According to r2SCAN with HSE06 band edges, a film of Ti₃SiC₂ on In₂AsP(110) (remark: this method failed a lab check: a barrier's change between two contacts on one III–V crystal; this method failed a lab check: a barrier's change between two nitrides or other such compounds on Si or Ge) has an electron injection barrier of -0.339 eV and a hole injection barrier of 1.09 eV. At the r²SCAN level, Mg3Pt on amorphous Al2O3 (remark: a learned potential made the glass; this method failed a lab check: effective work function on HfO₂) shows a metal gate effective work function of 3.44 eV. At the r2SCAN+rVV10 level, LiH(100) [Fm3̄m] with a WC(101̄0) [P6̄m2] overlayer, lattice match 2 (remark: this method failed a lab check: work of separation) shows a work of separation W_sep of 1.32 J/m². At the HSE06 + spin-orbit coupling level, the junction between GaSb₀.₄₃₇₅As₀.₅₆₂₅ and Al₀.₉₃₇₅In₀.₀₆₂₅As, pseudomorphic on AlAs₀.₇₅Sb₀.₂₅(001) shows a CBO (Al0.9375In0.0625As relative to GaSb0.4375As0.5625) of 0.117 eV, a VBO (GaSb0.4375As0.5625 relative to Al0.9375In0.0625As) of 0.907 eV, a calculated energy gap of GaSb0.4375As0.5625 of 0.796 eV and a calculated energy gap of Al0.9375In0.0625As of 1.82 eV. At the r2SCAN+rVV10 with HSE06 band edges level, a VTc(100) [Pm3̄m]/SnO₂(110) [P4₂/mnm] stack (remark: this method failed a lab check: a barrier's change between two metals on one substrate) shows an electron injection barrier of -0.375 eV and a hole injection barrier of 3.23 eV. At the r2SCAN+rVV10 with HSE06 band edges level, P42/nmc ZrO2(001) on C2/c LuNbO4(010) shows a VBO (ZrO₂ relative to LuNbO₄) of -0.0366 eV and a CBO (ZrO₂ relative to LuNbO₄) of 0.453 eV. According to r2SCAN+rVV10, Na₂Te(111) [Fm3̄m] with a WN(0001) [P6̄m2] overlayer has a smallest cross-interface atomic separation of 2.76 angstrom and an interfacial dipole energy of 3.31 eV. At the r2SCAN+rVV10 with HSE06 band edges level, CaI₂(0001) [P3̄m1]/NiPS₃(001) [C2/m] shows a VBO (CaI₂ relative to NiPS₃) of 0.0273 eV and a CBO (CaI₂ relative to NiPS₃) of 1.31 eV. At the r²SCAN level, A15 Mo3Si [Pm-3n] shows a V/N of 14.6 Å³ per atom. Measurements on Mo3Si (Pm-3n) find a volume of 14.58 Å³/atom (diffraction). At the r2SCAN+rVV10 with HSE06 band edges level, Fm-3m LiF(100) on Pnma PbBi2S4(001) shows a VBO (LiF relative to PbBi₂S₄) of -3.45 eV and a CBO (LiF relative to PbBi₂S₄) of 7.12 eV. At the r2SCAN+rVV10 level, NaBr(110) [Fm3̄m] with an AcH₂(110) [Fm3̄m] overlayer shows a smallest cross-interface atomic separation of 2.60 angstrom and an interfacial dipole energy of -0.645 eV. According to r²SCAN, the (1 1 1) facet of Zr₃Re₃OsBe₂ [P4₃22] has a surface energy per unit area of 2.73 J/m². According to a dielectric-dependent hybrid + spin-orbit coupling, the junction between β-Ga₁.₇₅In₀.₂₅O₃ and β-Al₀.₂₅In₀.₅Ga₁.₂₅O₃, pseudomorphic on β-Al₀.₂₅In₀.₅Ga₁.₂₅O₃(2̄01) has a CBO (β-Al0.25In0.5Ga1.25O3 relative to β-Ga1.75In0.25O3) of 0.136 eV, a calculated energy gap of β-Ga1.75In0.25O3 of 4.60 eV and a calculated energy gap of β-Al₀.₂₅In₀.₅Ga₁.₂₅O₃ of 4.55 eV. According to r2SCAN+rVV10 with HSE06 band edges, NaBr(110) [Fm3̄m]/AlInAs₂(100) [P4̄m2] [zincblende (110)], lattice match 2 has a VBO (NaBr relative to AlInAs₂) of -3.22 eV and a CBO (NaBr relative to AlInAs₂) of 0.721 eV. According to r²SCAN, Li2ZnBe3B2O8 [P-4] has a V/N of 7.5 Å³ per atom. At the r2SCAN+rVV10 with HSE06 band edges level, HfSe₃(001) [P2₁/m]/Cu₂ZnGeS₄(110) [I4̄2m] shows a VBO (HfSe₃ relative to Cu₂ZnGeS₄) of 0.122 eV and a CBO (HfSe₃ relative to Cu₂ZnGeS₄) of -0.713 eV. At the r²SCAN level, ordered W₀.₅Mo₀.₅C [P6̄m2] shows a ΔEf of -0.17 eV/atom. According to r2SCAN+rVV10, LaOBr(001) [P4/nmm] with a BiOI(001) [P4/nmm] overlayer has a work of separation W_sep of 0.321 J/m², a smallest cross-interface atomic separation of 3.90 angstrom and an interfacial dipole energy of -0.197 eV. At the r2SCAN+rVV10 level, a W(100) contact to Bi₂Te₃ monolayer (remark: the sheet didn't stay whole) shows a Wad (unrelaxed) of 4.01 J/m², a vertical distance between the monolayer and the surface of 1.86 angstrom, a contact work function of 4.20 eV and a vacuum-level shift ΔE_vac upon sheet adsorption of 0.234 eV. At the r²SCAN level, the (112̄0) facet of Hf₆IrSb₂ [P6̄2m] shows a surface energy per unit area of 1.70 J/m². According to r2SCAN+rVV10 with HSE06 band edges, a Ta₂Ni(101) [I4/mcm]/CaS(100) [Fm3̄m] stack (remark: this method failed a lab check: a barrier's change between two metals on one substrate) has an electron injection barrier of 0.421 eV and a hole injection barrier of 2.97 eV. At the r2SCAN+rVV10 level, RuO₂(100) [P4₂/mnm] with a Co(0001) [P6₃/mmc] overlayer shows a work of separation W_sep of 3.14 J/m² and a smallest cross-interface atomic separation of 1.91 angstrom. According to r2SCAN+rVV10, CuInO₂(011̄2) [R3̄m] with a LuPO₄(110) [I4₁/amd] overlayer, lattice match 2 has a work of separation W_sep of 0.821 J/m², a smallest cross-interface atomic separation of 2.22 angstrom and an interfacial dipole energy of -0.0242 eV. At the r2SCAN+rVV10 level, Pr₂O₃(100) [Ia3̄] with a TiN(100) [Fm3̄m] overlayer (remark: this method failed a lab check: work of separation) shows a work of separation W_sep of 0.940 J/m². At the r2SCAN+rVV10 level, Mg₂NF(001) [I4₁/amd] with a MgF₂(100) [P4₂/mnm] overlayer shows a work of separation W_sep of 0.852 J/m², a smallest cross-interface atomic separation of 1.91 angstrom and an interfacial dipole energy of 1.76 eV. According to r²SCAN, the (1 1 2) facet of Mg₂Pd₈P [P4/mmm] has a workfunction of 4.69 eV. At the r2SCAN+rVV10 level, Si₃N₄(101̄0) [P6₃/m] with a Ti(0001) [P6₃/mmc] overlayer (remark: this method failed a lab check: work of separation) shows a work of separation W_sep of 4.41 J/m². According to r2SCAN+rVV10, Fm-3m CaF2(110) on Cmc21 Bi2SiO5(110) has a work of separation W_sep of 1.09 J/m², a smallest cross-interface atomic separation of 2.24 angstrom and an interfacial dipole energy of -0.0373 eV. According to r2SCAN+rVV10 with HSE06 band edges, MoO₃(100) [Pnma]/CuInSe₂(110) [I4̄2d] has a VBO (MoO₃ relative to CuInSe₂) of -2.70 eV and a CBO (MoO₃ relative to CuInSe₂) of -0.243 eV. At the G0W0 with spin-orbit coupling level, ZnGa₂GeP₄ [I4̄2m] shows a calculated VBM–CBM gap of 1.89 eV. At the dielectric-dependent PBE0 level, an a-Ba₂Ta₂O₇/4H-SiC stack (remark: a learned potential made the glass) shows a calculated insulator band gap of 6.22 eV. At the r2SCAN+rVV10 with HSE06 band edges level, SnSe₂(0001) [P3̄m1]/ScPO₄(100) [I4₁/amd] shows a VBO (SnSe₂ relative to ScPO₄) of 2.72 eV and a CBO (SnSe₂ relative to ScPO₄) of -2.72 eV.